Calculated properties

PbGaAlSe4 (P4/nbm) / PET-MAD-S 1.6 (machine-learned potential) / formation energy per atom: -0.82 eV/atom
CBrN (#59), at p = 4 GPa / HSE06+D3 / unit-cell edge length a: 3.620 Å / cell length b: 5.318 Å / c lattice constant: 5.601 Å / density: 3.263 g/cm³ / mean nearest-neighbour distance: 1.359 Å / d_min(N–first shell): 1.155 Å; vs lab value: CBrN (Pmmn) at ambient pressure: density = 2.015 g/cm³ (293 K)
In4Bi3Se (I-42m) / SevenNet-0 (machine-learned potential) / formation energy per atom: -0.12 eV/atom
Au2Al2SSe3 (#5) / PET-OMAD-S (machine-learned potential) (remark: without LO-TO splitting) / highest phonon wavenumber at q = 0 (without LO–TO splitting): 384 1/cm
α-cristobalite germanium dioxide (#92), biaxially strained by -0.5% in the (100) plane / revTPSS / calculated band gap Eg: 3.76 eV; vs lab value: unstrained GeO2 (rutile, P42/mnm): band gap = 4.68 eV (10 K, optical absorption)
ZnSnSSe (#8) / GGA-PBEsol / static relative permittivity: 15.3
YRh2Zn3 (#191) / SevenNet-l3i5 (machine-learned potential) / Voigt–Reuss–Hill shear modulus: 34.29 GPa / Young's modulus (Voigt–Reuss–Hill average): 94.30 GPa / elastic stiffness constant C11: 138.7 GPa / elastic stiffness constant C12: 101.4 GPa / elastic stiffness constant C13: 111.5 GPa / elastic stiffness constant C33: 259.8 GPa
Hf4AsN2S (P-6m2) / r²SCAN / density: 11.93 g/cm³ / mean nearest-neighbour distance: 2.372 Å / unit-cell edge length a: 3.377 Å / c lattice constant: 11.97 Å / average As-site bond length (6 nearest neighbors): 2.695 Å
Ag5Cu3 (#123) / r2SCAN+D4 / formation energy per atom: 0.05 eV/atom
Ba2AlSi3 (#44), at the lattice parameters of Ca2AlSi3 / PBEsol+SOC / mean density of states in a window of roughly ±0.2 eV centred on EF: 0.466 states/eV per atom
Ru2AlSi (#225) / r2SCAN+rVV10 / mean density of states in a window of roughly ±0.2 eV centred on EF: 0.391 states/eV per atom / avg. Fermi velocity vF: 6.675 10⁵ m/s
KRbGa2F6 (#1) / r²SCAN / formation energy per atom: -2.80 eV/atom
Ba2CuAu (#194), uniaxial [1-100] strain of -1.5% / r²SCAN (remark: without LO-TO splitting) / highest phonon wavenumber at q = 0 (without LO–TO splitting): 140 1/cm
Mg3ZnO4 (Pmm2), at 4 GPa / HSE / calculated minimum direct band gap: 4.709 eV
SnSi3 (Cm), +1.5% biaxial strain in the (001) plane / GGA-PBEsol / mean atomic volume: 23.6 Å³/atom
zirconium disulfide (ZrS2) (#227), at the lattice parameters of TiS2 / r²SCAN / mean nearest-neighbour distance: 2.507 Å / average Zr-site bond length (6 nearest neighbors): 2.507 Å
InAlO3 (R3m) / r²SCAN / mean atomic volume: 10.9 Å³/atom
TiMoSi2C4 (P3m1) / r²SCAN / unit-cell edge length a: 3.163 Å / c lattice constant: 10.79 Å / density: 4.405 g/cm³ / mean nearest-neighbour distance: 1.927 Å / d_min(Ti–first shell): 1.969 Å / largest Ti–ligand distance in the first coordination shell: 2.134 Å
GaAlB2P4 (#6), biaxially strained by -0.8% in the (100) plane / HSE / mean atomic volume: 15.7 Å³/atom
vanadium (V) (#191) / LDA / mean atomic volume: 12.7 Å³/atom; vs lab value: V (Im-3m): volume = 13.88 Å³/atom (diffraction)
Ag2SnF6 (#162), at the lattice parameters of Na2SnF6 / SG4 / frequency of the lowest Γ-point optical mode (negative values denote imaginary frequencies): -52.32 1/cm
TiCu4Al (#216) / GGA-PBEsol / bulk modulus B0: 154 GPa
HP-bismuth oxide (#159), biaxially strained by +1.6% in the (10-10) plane / CHGNet 0.3.0 (machine-learned potential) / mean atomic volume: 17.1 Å³/atom; vs lab value: unstrained Bi2O3 (P-421c): volume = 16.91 Å³/atom (diffraction)
potassium thiogallate (KGaS2) (#140) / vdW-DF (remark: doubtful: it includes the strain energy of another functional's geometry) / formation energy per atom: -1.20 eV/atom